holmium orthoferrite (HoFeO3): calculated and measured properties

Density: calculated: r²SCAN+rVV10 8.12 g/cm³; r²SCAN+U 8.01 g/cm³; HSE 8.05 g/cm³; r²SCAN 8.06 g/cm³ | lab: 7.956 g/cm³ (single crystal, X-ray density, X-ray diffraction)
Formation energy: calculated: HSE -2.778 eV/atom; B3LYP -2.864 eV/atom; GGA-PBE -2.432 eV/atom; revPBE+D3 -2.428 eV/atom; r²SCANh -2.935 eV/atom; GGA-PBEsol -2.511 eV/atom; LDA -2.776 eV/atom; HSEsol -2.865 eV/atom; revPBE -2.288 eV/atom; PBE0 -2.796 eV/atom; RPBE -2.277 eV/atom; r²SCAN -2.85 eV/atom; HSE06+D3 -2.854 eV/atom; r²SCAN+D4 -2.895 eV/atom | lab: -1364 kJ/mol, or -2.828 eV/atom (formation enthalpy, 298.15 K, solid-state electrochemical cells and DSC); -1389 kJ/mol, or -2.879 eV/atom (formation enthalpy, compiled experimental thermochemistry)
Volume: calculated: HSE 11.09 Å³/atom; r²SCAN+rVV10 10.96 Å³/atom; revPBE 11.57 Å³/atom; PBE0 11.09 Å³/atom; r²SCAN0 10.95 Å³/atom; GGA-PBE 11.31 Å³/atom; BLYP 11.66 Å³/atom; B3LYP 11.41 Å³/atom; LDA 9.68 Å³/atom; HSEsol 10.81 Å³/atom; GGA-PBEsol 10.83 Å³/atom; revPBE+D3 11.17 Å³/atom; r²SCAN+D3 10.98 Å³/atom; r²SCAN 11.07 Å³/atom | lab: 11.22 Å³/atom (diffraction)